Simulation summary

lanthanum trialuminide (LaAl₃) in #63 | r²SCAN | formation energy: -0.47 eV/atom [experimental value: LaAl3 (P63/mmc): formation enthalpy -176 kJ/mol (powder, direct calorimetry)]
FrMnFeF₆ in #74 | r2SCAN+U | formation energy: -2.89 eV/atom
Mg2RhGa3 in C2/c | r²SCAN | formation energy: -0.35 eV/atom
Ti₅Ru₃ in #123 | r²SCAN | formation energy: -0.64 eV/atom
AlC₃NS₂Cl₅ in #2 | r2SCAN+rVV10 | formation energy: -0.62 eV/atom
La₂RhPdZn in #11 | r²SCAN | formation energy: -0.72 eV/atom
V₃FeN in #63 | r²SCAN | formation energy: -0.57 eV/atom
CaCrSi₂O₆ in #15 | r2SCAN+U | formation energy: -2.96 eV/atom